Simulation summary

When Ba3MgO (Pm-3m) (+2% biaxial strain in (001), no Poisson relaxation) is calculated with SevenNet-0 (machine-learned potential) (remark: without LO-TO splitting), the highest Γ-point phonon frequency is 135 1/cm.

When A15 Ti3Ir (Pm-3n) (+3.6% biaxial strain in the (001) plane) is calculated with HSE06 hybrid DFT (remark: without LO-TO splitting), the highest Γ-point phonon frequency is 367 1/cm.

When LiZrCu4 (F-43m) is calculated with r2SCAN meta-GGA (remark: without LO-TO splitting), the highest Γ-point phonon frequency is 356 1/cm.

When cinnabar-type CdTe (P3121) (+1% uniaxial strain along [1-100]) is calculated with DFT-LDA (remark: without LO-TO splitting), the highest Γ-point phonon frequency is 177 1/cm. In experiments on unstrained CdTe (F-43m), the highest zone-centre phonon is 141 cm⁻¹ (Raman scattering).

We ran optB86b-vdW on AuCN (P6mm) (remark: without LO-TO splitting) and found that its highest Γ-point phonon frequency is 2247 1/cm. In experiments on it, the highest zone-centre phonon is 2236 cm⁻¹ (powder, infrared spectroscopy).

We ran PBEsol+D3(BJ) on BeTe (P4_2/mnm) (remark: without LO-TO splitting) and found that its highest Γ-point phonon frequency is 531 1/cm. Experiment gives BeTe (F-43m) a highest zone-centre phonon of 461 cm⁻¹ (film, Raman scattering).

When Hf2ZrGa3Al6 (Fmmm) is calculated with GGA-PBEsol (remark: without LO-TO splitting), the highest Γ-point phonon frequency is 339 1/cm.

When Hf2Ni (I4/mcm) is calculated with HSE06 hybrid DFT (remark: without LO-TO splitting), the highest Γ-point phonon frequency is 208 1/cm.

We ran PET-OMAD-S (machine-learned potential) on ordered Mg0.2Zn0.8S0.8Se0.2 (R3m) (remark: without LO-TO splitting) and found that its highest Γ-point phonon frequency is 391 1/cm.

We ran vdW-DF-cx on Cu3Au-type TaIr3 (at a pressure of 2 GPa) (remark: without LO-TO splitting) and found that its highest Γ-point phonon frequency is 186 1/cm.

When ScGa2Al3 (P-4m2) is calculated with r2SCAN meta-GGA (remark: without LO-TO splitting), the highest Γ-point phonon frequency is 330 1/cm.

When SrZrAg2 (P4/mmm) is calculated with HSE06 hybrid DFT (remark: without LO-TO splitting), the highest Γ-point phonon frequency is 139 1/cm.

We ran PET-OMat-S (machine-learned potential) on CdSnN2 (I-42d) (remark: without LO-TO splitting) and found that its highest Γ-point phonon frequency is 628 1/cm.

We ran GGA-PBEsol on ordered Ga2Te1.5Se1.5 (P1) (at a pressure of 6 GPa) (remark: without LO-TO splitting) and found that its highest Γ-point phonon frequency is 286 1/cm.

When Pb3S2Se (I4/mmm) (at a pressure of 2 GPa) is calculated with GGA-PBEsol (remark: without LO-TO splitting), the highest Γ-point phonon frequency is 194 1/cm.

When orthorhombic NiGe (Pnma) (+2% [001] uniaxial strain) is calculated with PET-OMAD-S (machine-learned potential) (remark: without LO-TO splitting), the highest Γ-point phonon frequency is 275 1/cm.

When Hf4SnPbAs6 (I-42m) (-0.8% biaxial strain in the (100) plane) is calculated with r2SCAN meta-GGA (remark: without LO-TO splitting), the highest Γ-point phonon frequency is 241 1/cm.

When HfV2Ga4 (I4/mmm) is calculated with GGA-PBEsol (remark: without LO-TO splitting), the highest Γ-point phonon frequency is 307 1/cm.

We ran r2SCAN meta-GGA on chalcopyrite CdSiAs2 (under biaxial strain of +1% in the (100) plane) (remark: without LO-TO splitting) and found that its highest Γ-point phonon frequency is 380 1/cm.

We ran HSE06 hybrid DFT on FeCo2Ga (Fm-3m) (+2.4% biaxial strain in the (001) plane, other dimensions held) (remark: without LO-TO splitting) and found that its highest Γ-point phonon frequency is 243 1/cm.

When In3AlSb4 (Pm) is calculated with GGA-PBEsol (remark: without LO-TO splitting), the highest Γ-point phonon frequency is 295 1/cm.

When rhombohedral BiFeO3 (R3c) (-1% biaxial strain in the (0001) plane) is calculated with PBEsol0 (remark: without LO-TO splitting), the highest Γ-point phonon frequency is 707 1/cm. Experimentally, unstrained BiFeO3 (R3c) has a highest zone-centre phonon of 598.84 cm⁻¹ (E mode, highest Raman-active mode).

We ran MACE-MPA-0 (machine-learned potential) on Sc2TiCu3 (Cmmm) (remark: without LO-TO splitting) and found that its highest Γ-point phonon frequency is 189 1/cm.

We ran r2SCAN meta-GGA on PbHg2ZnTe4 (P3m1) (remark: without LO-TO splitting) and found that its highest Γ-point phonon frequency is 162 1/cm.